Calculated properties

Formula	Symmetry	Case	measured	Method	Result
Ge₆SiO₈	F4̄3m, no. 216	-	-	HSE06 with spin-orbit coupling where it matters, at 300 K	density-of-states mass of the electrons in HSE06 1.50 mₑ
layered perovskite Sr₂MoO₄	-	-	-	r2SCAN	bulk modulus 145 GPa
Y₆AgS₄	C2/m, no. 12	-	-	r2SCAN	magnetic moment 0.00 μB/atom
Ba₃Ag₁₁	Immm, no. 71	-	-	r2SCAN	density 7.80 g/cm³; energy above competing phases 21 meV/atom; cohesive energy 2.87 eV/atom; states at Fermi level 0.32 per eV per atom
IrAl₃	P6₃/mmc, no. 194	-	-	r2SCAN	formation energy -0.74 eV/atom
Mn₅O₈	C2/m, no. 12	neutral Mn vacancy, Mn-rich	-	r2SCANh	formation energy 5.43 eV
Ba₃Sc₄O₉(011̄5) surface	R3̄, no. 148	-	-	r2SCAN	surface energy 1.16 J/m2
Co₃Sn₅Ge	C2/m, no. 12	-	-	r2SCAN	density 7.54 g/cm³; energy above competing phases 110 meV/atom; cohesive energy 3.73 eV/atom; states at Fermi level 0.25 per eV per atom
ordered In₀.₅Al₀.₅N	Pmc2₁, no. 26	-	-	HSE06	magnetic moment 0.00 μB/atom
CuInTeS	I2₁2₁2₁, no. 24	-	-	HSE06+D3	magnetic moment 0.00 μB/atom
Cu₃SbSe₄	Pmn2₁, no. 31	-	-	r2SCAN	magnetic moment 0.00 μB/atom
CaZn₂P₂	P3̄m1, no. 164	-	-	r2SCAN	bulk modulus 74 GPa
MgB	R3̄m, no. 166	-	-	r2SCAN+rVV10	elongation of the equilibrium shape 1; flatness of the equilibrium shape 1.48; share of the equilibrium shape on its main form of face 31 %; mean surface energy of the equilibrium shape 1.46 J/m²; formation energy of a 5 nm particle 0.022 eV per atom; sphericity of the equilibrium shape 0.93
K₄BaNb₅O₁₅	C2/m, no. 12	-	-	r2SCAN	volume 13.0 Å³/atom
Heusler Ni₂NbGa(311) surface	Fm3̄m, no. 225	no spin	-	PBEsol	work function 4.52 eV
V3Cr4	R3m	no spin	-	r2SCAN	calculated band gap 0.00 eV
Zr₆C₅O	C2/m, no. 12	-	-	r2SCAN	volume 12.9 Å³/atom
MgPt3	Pm-3m	-	-	PBEsol	density 16.93 g/cm³; energy above competing phases -45 meV/atom; states at Fermi level 0.92 per eV per atom
LiCaAs	F-43m	-	-	HSE06	magnetic moment 0.00 μB/atom
TiSn₃O₈(001) surface	Immm, no. 71	-	-	r2SCAN	ionization potential 7.81 eV
Cs3Sr2F7	I4/mmm	-	-	r2SCAN	magnetic moment 0.00 μB/atom
AlIr₂O₆(112̄0) surface	P321, no. 150	-	-	r2SCAN	surface energy 2.18 J/m2
ThRu₃Si₂	P6/mmm, no. 191	-	-	r2SCAN+rVV10	magnetic moment 0.00 μB/atom
KInTe₂	I4/mcm, no. 140	-	-	HSE06	calculated least direct gap 1.99 eV; calculated band gap with spin-orbit coupling 1.58 eV
GdAl₃(221) surface	Pm3̄m, no. 221	-	-	r2SCAN	surface energy 1.14 J/m2
ordered Zr₀.₇₅Ti₀.₂₅N	R3̄m, no. 166	-	-	r2SCAN+rVV10	shear modulus 167 GPa; Young's modulus 415 GPa
Sb₂S₆O₂₁	P1̄, no. 2	-	-	HSE06+D3	calculated least direct gap 6.14 eV; calculated band gap with spin-orbit coupling 5.90 eV; density 3.31 g/cm³; energy above competing phases -15 meV/atom
pre-perovskite PbTiO3	I4/m	-	-	HSE06	calculated band gap 3.61 eV
V₃Zn(211) surface	Pm3̄n, no. 223	-	-	RPBE	adsorption energy of N by RPBE -2.55 eV
SnGeS₃	P2₁/c, no. 14	-	-	r2SCAN+rVV10	barrier to sliding 9.80 meV/Å²; barrier to sliding, at the harder gap if there are two 9.80 meV/Å²
Pd	Im-3m	no spin	Pd (Fm-3m): volume 14.75 Å³/atom (diffraction)	r2SCAN+rVV10	volume 14.8 Å³/atom
Hg16Cd15PdO16Se16	P1	-	-	r2SCAN	shear modulus 13 GPa; Young's modulus 37 GPa